formula  symmetry  case  observed  functional  result
MnNiP  P-62m, no. 189  antimony at the phosphorus position (next to 3 Mn and 6 Ni), 1 in 9  -  LDA  mean density of states in a window of roughly ±0.4 eV centred on E_F 0.803 states/eV per atom; degree of spin polarisation around E_F -32.23 %; net spin magnetic moment per cell 18.72 Bohr magnetons; largest on-site spin moment 2.134 Bohr magnetons
GaAlN2  Cm, no. 8  neutral aluminum vacancy (site 1 of 3), 36-atom cell  -  PBE+D3(BJ)  net spin magnetic moment per cell 3 Bohr magnetons; largest on-site spin moment 0.571 Bohr magnetons
NiCo2Si6(11-20) slab  P-3m1, no. 164  3.8 Å film  -  PBEsol  computed E_g 0.0 eV
skippenite (Bi2Se2Te)  R-3m, no. 166  -  volume 29.43 Å³/atom (diffraction)  r2SCAN+D3(BJ)  mean atomic volume 31 A^3/atom